Computed values

Boltzmann equation in r²SCAN gives MnCaGe (space group P4/nmm) (remark: without scattering by electrons or spins) an anisotropy factor κ_lat(max)/κ_lat(min) at T = 300 K from the BTE with the r2SCAN meta-GGA of 1.67, a minimum principal component of κ_ph(300 K) from the BTE at the r²SCAN level of 4.46 W/mK and a directionally averaged lattice contribution to the thermal conductivity at 300 K (DFT, r2SCAN) of 6.46 W/mK. Boltzmann equation in r²SCAN gives TiTaIrPtGe2 (space group Pmc21) (remark: without scattering by electrons; metallic, and in good metals electrons carry most of the heat; the lattice part leaves out scattering by electrons, so may be too high) an anisotropy factor κ_lat(max)/κ_lat(min) at T = 300 K from the BTE with the r2SCAN meta-GGA of 1.09, a minimum principal component of κ_ph(300 K) from the BTE at the r²SCAN level of 4.91 W/mK and a directionally averaged lattice contribution to the thermal conductivity at 300 K (DFT, r2SCAN) of 5.1 W/mK. Boltzmann equation in r²SCAN predicts that GdSiBO5 (space group P3_1) (remark: without scattering by spins) has an anisotropy factor κ_lat(max)/κ_lat(min) at T = 300 K from the BTE with the r2SCAN meta-GGA of 1.64, a minimum principal component of κ_ph(300 K) from the BTE at the r²SCAN level of 3.13 W/mK and a directionally averaged lattice contribution to the thermal conductivity at 300 K (DFT, r2SCAN) of 3.8 W/mK. Boltzmann equation in r²SCAN predicts that Gd2TiO5 (space group Pnma) (remark: without scattering by spins) has an anisotropy factor κ_lat(max)/κ_lat(min) at T = 300 K from the BTE with the r2SCAN meta-GGA of 1.78, a minimum principal component of κ_ph(300 K) from the BTE at the r²SCAN level of 5.25 W/mK and a directionally averaged lattice contribution to the thermal conductivity at 300 K (DFT, r2SCAN) of 6.7 W/mK. Boltzmann equation in r²SCAN gives IrIn6O12 (space group R-3) (remark: without scattering by spins) an anisotropy factor κ_lat(max)/κ_lat(min) at T = 300 K from the BTE with the r2SCAN meta-GGA of 1.45, a minimum principal component of κ_ph(300 K) from the BTE at the r²SCAN level of 3.44 W/mK, a r2SCAN BTE lattice thermal conductivity at 300 K, averaged over x, y and z of 3.96 W/mK and a direction-averaged κ_L (r2SCAN, 300 K, 50 nm grains) of 2.2 W/mK. Boltzmann equation in r²SCAN gives copper iron selenide (space group P-42m) (remark: without scattering by spins) an anisotropy factor κ_lat(max)/κ_lat(min) at T = 300 K from the BTE with the r2SCAN meta-GGA of 1.43, a minimum principal component of κ_ph(300 K) from the BTE at the r²SCAN level of 4.41 W/mK and a r2SCAN BTE lattice thermal conductivity at 300 K, averaged over x, y and z of 5.04 W/mK. Boltzmann equation in r²SCAN+rVV10 gives Tl2BaSnTe4 (space group I-42d) (remark: without scattering by electrons; metallic, and in good metals electrons carry most of the heat; the lattice part leaves out scattering by electrons, so may be too high) an anisotropy factor κ_lat(max)/κ_lat(min) at T = 300 K from the BTE with the r2SCAN meta-GGA of 1.37, a minimum principal component of κ_ph(300 K) from the BTE at the r²SCAN level of 0.35 W/mK and a direction-averaged lattice thermal conductivity κ_L at 300 K from dispersion-corrected r2SCAN of 0.39 W/mK. Boltzmann equation in r²SCAN+rVV10 predicts that Cd8Te7Se (space group F-43m) has an anisotropy factor κ_lat(max)/κ_lat(min) at T = 300 K from the BTE with the r2SCAN meta-GGA of 1.00, a minimum principal component of κ_ph(300 K) from the BTE at the r²SCAN level of 3.76 W/mK, an average relative linewidth ⟨Γ/ω⟩ at 300 K from the r2SCAN phonon Boltzmann equation of 2.85 % and a r2SCAN BTE lattice thermal conductivity at 300 K, averaged over x, y and z of 3.76 W/mK. Boltzmann equation in r²SCAN predicts that VCuF6 (space group P-1) (remark: without scattering by spins) has an anisotropy factor κ_lat(max)/κ_lat(min) at T = 300 K from the BTE with the r2SCAN meta-GGA of 2.98, a minimum principal component of κ_ph(300 K) from the BTE at the r²SCAN level of 2.04 W/mK and a directionally averaged lattice contribution to the thermal conductivity at 300 K (DFT, r2SCAN) of 4.1 W/mK. Boltzmann equation in r²SCAN gives Rh3Ga3InAu7O14 (space group R3) an anisotropy factor κ_lat(max)/κ_lat(min) at T = 300 K from the BTE with the r2SCAN meta-GGA of 1.62, a minimum principal component of κ_ph(300 K) from the BTE at the r²SCAN level of 12.20 W/mK, an average relative linewidth ⟨Γ/ω⟩ at 300 K from the r2SCAN phonon Boltzmann equation of 0.99 %, a r2SCAN BTE lattice thermal conductivity at 300 K, averaged over x, y and z of 14.72 W/mK and a direction-averaged κ_L (r2SCAN, 300 K, 50 nm grains) of 5.3 W/mK. Boltzmann equation in r²SCAN predicts that Zr8Pb3Ca5O24 (space group R3) has an anisotropy factor κ_lat(max)/κ_lat(min) at T = 300 K from the BTE with the r2SCAN meta-GGA of 1.20, a minimum principal component of κ_ph(300 K) from the BTE at the r²SCAN level of 1.86 W/mK, a mean relative phonon linewidth at 300 K (r2SCAN) of 3.6 % and a r2SCAN BTE lattice thermal conductivity at 300 K, averaged over x, y and z of 2.12 W/mK. Boltzmann equation in r²SCAN gives Al2CS (space group I-42d) an anisotropy factor κ_lat(max)/κ_lat(min) at T = 300 K from the BTE with the r2SCAN meta-GGA of 1.12, a minimum principal component of κ_ph(300 K) from the BTE at the r²SCAN level of 62.20 W/mK, a mean relative phonon linewidth at 300 K (r2SCAN) of 0.3 % and a r2SCAN BTE lattice thermal conductivity at 300 K, averaged over x, y and z of 64.62 W/mK. Boltzmann equation in r²SCAN predicts that CuMg30AlO32 (space group P4/mmm) has an anisotropy factor κ_lat(max)/κ_lat(min) at T = 300 K from the BTE with the r2SCAN meta-GGA of 1.02, a minimum principal component of κ_ph(300 K) from the BTE at the r²SCAN level of 20.10 W/mK, an average relative linewidth ⟨Γ/ω⟩ at 300 K from the r2SCAN phonon Boltzmann equation of 0.93 % and a directionally averaged lattice contribution to the thermal conductivity at 300 K (DFT, r2SCAN) of 20.3 W/mK. Boltzmann equation in r²SCAN gives SnHgRa2 (space group Pmma) (remark: without scattering by electrons; metallic, and in good metals electrons carry most of the heat; the lattice part leaves out scattering by electrons, so may be too high) an anisotropy factor κ_lat(max)/κ_lat(min) at T = 300 K from the BTE with the r2SCAN meta-GGA of 2.62, a minimum principal component of κ_ph(300 K) from the BTE at the r²SCAN level of 0.22 W/mK and a r2SCAN BTE lattice thermal conductivity at 300 K, averaged over x, y and z of 0.43 W/mK. Boltzmann equation in r²SCAN gives Ru2TiGe (space group Fm-3m) (remark: without scattering by electrons) an anisotropy factor κ_lat(max)/κ_lat(min) at T = 300 K from the BTE with the r2SCAN meta-GGA of 1.00, a minimum principal component of κ_ph(300 K) from the BTE at the r²SCAN level of 26.34 W/mK and a directionally averaged lattice contribution to the thermal conductivity at 300 K (DFT, r2SCAN) of 26.34 W/mK. Measurements on it find a thermal conductivity of 11.2 W/(m K) (polycrystal, 300 K, less the electrons' part, PPMS thermal transport). Boltzmann equation in r²SCAN predicts that γ-manganese sulfide (space group P6_3mc) (remark: without scattering by spins) has an anisotropy factor κ_lat(max)/κ_lat(min) at T = 300 K from the BTE with the r2SCAN meta-GGA of 1.05, a κ_lat along the lowest-conductivity axis (T = 300 K, r²SCAN) of 16.5 W/mK and a r2SCAN BTE lattice thermal conductivity at 300 K, averaged over x, y and z of 16.76 W/mK. Boltzmann equation in r²SCAN predicts that cadmium oxide (space group Fm-3m) (remark: without scattering by electrons) has an anisotropy factor κ_lat(max)/κ_lat(min) at T = 300 K from the BTE with the r2SCAN meta-GGA of 1.00, a minimum principal component of κ_ph(300 K) from the BTE at the r²SCAN level of 11.67 W/mK and a directionally averaged lattice contribution to the thermal conductivity at 300 K (DFT, r2SCAN) of 11.7 W/mK. Boltzmann equation in r²SCAN predicts that Al2SiSe (space group I-42d) has an anisotropy factor κ_lat(max)/κ_lat(min) at T = 300 K from the BTE with the r2SCAN meta-GGA of 1.06, a minimum principal component of κ_ph(300 K) from the BTE at the r²SCAN level of 17.46 W/mK, a mean relative phonon linewidth at 300 K (r2SCAN) of 0.8 % and a r2SCAN BTE lattice thermal conductivity at 300 K, averaged over x, y and z of 18.15 W/mK. Boltzmann equation in r²SCAN gives Mn3GeO8 (space group Pm) (remark: without scattering by spins) an anisotropy factor κ_lat(max)/κ_lat(min) at T = 300 K from the BTE with the r2SCAN meta-GGA of 2.42, a minimum principal component of κ_ph(300 K) from the BTE at the r²SCAN level of 27.23 W/mK and a directionally averaged lattice contribution to the thermal conductivity at 300 K (DFT, r2SCAN) of 40.7 W/mK. Boltzmann equation in r²SCAN predicts that manganese selenide (space group P6_3mc) (remark: without scattering by spins) has an anisotropy factor κ_lat(max)/κ_lat(min) at T = 300 K from the BTE with the r2SCAN meta-GGA of 1.16, a minimum principal component of κ_ph(300 K) from the BTE at the r²SCAN level of 8.87 W/mK and a directionally averaged lattice contribution to the thermal conductivity at 300 K (DFT, r2SCAN) of 9.3 W/mK. Boltzmann equation in r²SCAN predicts that Pd6Ti3CaSr2Sb6 (space group P3m1) (remark: without scattering by electrons) has an anisotropy factor κ_lat(max)/κ_lat(min) at T = 300 K from the BTE with the r2SCAN meta-GGA of 2.56, a minimum principal component of κ_ph(300 K) from the BTE at the r²SCAN level of 1.56 W/mK and a directionally averaged lattice contribution to the thermal conductivity at 300 K (DFT, r2SCAN) of 3.17 W/mK. Boltzmann equation in r²SCAN+rVV10 predicts that Pd3CuO4 (space group Pnnm) (remark: without scattering by spins) has an anisotropy factor κ_lat(max)/κ_lat(min) at T = 300 K from the BTE with the r2SCAN meta-GGA of 1.07, a minimum principal component of κ_ph(300 K) from the BTE at the r²SCAN level of 53.87 W/mK and a direction-averaged lattice thermal conductivity κ_L at 300 K from dispersion-corrected r2SCAN of 56.3 W/mK. Boltzmann equation in r²SCAN+rVV10 predicts that Cd5MgAs4 (space group Pmmn) (remark: without scattering by electrons) has an anisotropy factor κ_lat(max)/κ_lat(min) at T = 300 K from the BTE with the r2SCAN meta-GGA of 1.29, a minimum principal component of κ_ph(300 K) from the BTE at the r²SCAN level of 0.46 W/mK and a r2SCAN BTE lattice thermal conductivity at 300 K, averaged over x, y and z of 0.55 W/mK. Boltzmann equation in r²SCAN+rVV10 gives Sn2ZrSe4 (space group R-3m) (remark: without scattering by electrons; metallic, and in good metals electrons carry most of the heat; the lattice part leaves out scattering by electrons, so may be too high) an anisotropy factor κ_lat(max)/κ_lat(min) at T = 300 K from the BTE with the r2SCAN meta-GGA of 15.22, a minimum principal component of κ_ph(300 K) from the BTE at the r²SCAN level of 0.42 W/mK and a r2SCAN BTE lattice thermal conductivity at 300 K, averaged over x, y and z of 4.41 W/mK.